YSc2InN4 (space group Imma), Hg substituting for In, 1 in 4 by HLE16 => calculated maximum gap around the Fermi energy 0.913 eV, calculated energy of the lowest unoccupied state relative to the highest occupied state 0.000 eV
triclinic ScSbSe₂Te (space group P1, no. 1), Br atom occupying a Te lattice site (next to 2 Sb and 1 Sc), 1 in 6 by DFT-LDA => calculated maximum gap around the Fermi energy 0.455 eV, calculated energy of the lowest unoccupied state relative to the highest occupied state 0.000 eV
tetragonal CaGa₂SiN₄ (space group I4̄2m, no. 121) by HSE06 hybrid DFT => calculated maximum gap around the Fermi energy 3.127 eV, calculated energy of the lowest unoccupied state relative to the highest occupied state 3.127 eV
monoclinic HgMoO₄ (mercury(II) molybdate) (space group C2/c, no. 15), neutral antisite Mo on the Hg sublattice, 24-atom cell by DD-RSH-CAM (remark: doubtful) => calculated maximum gap around the Fermi energy 1.270 eV
monoclinic Cs₈SeCl₅Br₂ (space group P2/m, no. 10), far pair by r2SCAN+D3(BJ)-ATM => calculated maximum gap around the Fermi energy 3.017 eV, calculated energy of the lowest unoccupied state relative to the highest occupied state 0.739 eV
orthorhombic Cr₂Se₂ClI (space group Pmm2, no. 25) by HSEsol => calculated maximum gap around the Fermi energy 0.837 eV, calculated energy of the lowest unoccupied state relative to the highest occupied state 0.837 eV, maximum atom-resolved spin moment 3.146 Bohr magnetons
Pb2SeTe (space group Pmm2), P substituting for Se, 1 in 8 by HSE06 hybrid DFT => calculated maximum gap around the Fermi energy 0.783 eV, calculated energy of the lowest unoccupied state relative to the highest occupied state 0.000 eV; vs observed: undoped PbSe0.5Te0.5 (alloy, Fm-3m): band gap 0.3 eV (300 K, optical gap)
tetragonal B₂CS (space group I4̄2d, no. 122) by PBE0 => calculated maximum gap around the Fermi energy 2.907 eV, calculated energy of the lowest unoccupied state relative to the highest occupied state 2.907 eV
Cd2SSe (space group Pmm2), neutral Se vacancy (site 1 of 3), 32-atom cell by r2SCAN meta-GGA => calculated maximum gap around the Fermi energy 1.636 eV, calculated energy of the lowest unoccupied state relative to the highest occupied state 1.636 eV
trigonal BeZnTe₂ (space group P3m1, no. 156), neutral antisite Zn on the Te sublattice (next to 1 Be and 3 Zn), 36-atom cell by r2SCAN meta-GGA => calculated maximum gap around the Fermi energy 0.662 eV, calculated energy of the lowest unoccupied state relative to the highest occupied state 0.296 eV
rhombohedral La₄Ti₃O₁₂ (space group R3̄, no. 148), Y atom occupying a La lattice site (6-fold site), 1 in 12 by r2SCAN-L => calculated maximum gap around the Fermi energy 3.135 eV, calculated energy of the lowest unoccupied state relative to the highest occupied state 3.135 eV; vs observed: undoped La4Ti3O12 (R-3): band gap 3.95 eV (powder, diffuse reflectance onset)
In7AlP6As2 (space group R3m) by GW (G0W0@r2SCAN) => calculated maximum gap around the Fermi energy 0.943 eV, calculated energy of the lowest unoccupied state relative to the highest occupied state 0.943 eV
Th2S3-type titanium(III) oxide, Hf atom occupying a Ti lattice site (site 2 of 2), 12.5% Hf by HSE06 hybrid DFT => calculated maximum gap around the Fermi energy 1.949 eV; vs observed: undoped Ti2O3 (corundum, R-3c): band gap 0.1 eV (approximate, low-temperature insulating phase)
triclinic K₂N₂O₅ (space group P1, no. 1) by HISS (remark: doubtful: the cell isn't fully relaxed) => calculated maximum gap around the Fermi energy 5.256 eV, calculated energy of the lowest unoccupied state relative to the highest occupied state 5.256 eV
CuZnF5 (space group C2/c), Cl substituting for F (site 1 of 3), 1 in 20 by HSE06 hybrid DFT (remark: not the ground state) => calculated maximum gap around the Fermi energy 3.327 eV, calculated energy of the lowest unoccupied state relative to the highest occupied state 1.663 eV, cell spin magnetic moment 8 Bohr magnetons, maximum atom-resolved spin moment 1.326 Bohr magnetons
monoclinic Mg₂Cd₂ZnS₅ (space group Cm, no. 8), Ga atom occupying a Cd lattice site (site 1 of 2), 16.7% Ga by r2SCAN+D3(BJ)-ATM => calculated maximum gap around the Fermi energy 2.363 eV, calculated energy of the lowest unoccupied state relative to the highest occupied state 0.000 eV